Compound & Space group & measured & Method & Volume [A^3/atom] \\
\hline
WReS4 & Cm & - & rev-vdW-DF2 & 17.8 \\
ScPd$_6$PbGe & P$\bar{6}$ & - & PET-OMAD-S (machine-learned potential) & 16.1 \\
NbWGe$_4$ & C2/m & - & MACE-MPA-0 (machine-learned potential) & 16.0 \\
InAl2As3 & Cm & - & r²SCAN & 24.5 \\
AgTlS2 & I-42d & - & HSE06 & 25.7 \\
Pd4Pt2AlIn & I4/mmm & - & HSE06 & 15.3 \\
K$_4$Ba$_4$Hg$_4$Bi$_3$Sb & P$\bar{4}$3m & - & SevenNet-l3i5 (machine-learned potential) & 38.9 \\
Al$_2$TeS & P4/mmm & - & r²SCAN & 21.4 \\
InGaSSe & Cm & - & PET-OMat-S+D3(BJ) (machine-learned potential) & 23.8 \\
SrCaSi & P$\bar{6}$2m & SrCaSi (Pnma): volume 30.63 Å³/atom (diffraction) & r²SCAN & 30.4 \\
Hf$_2$ZrTiO$_2$ & C2/m & - & r²SCAN & 14.7 \\
LiPoSeS & F222 & - & PET-MAD-S 1.6 (machine-learned potential) & 23.7 \\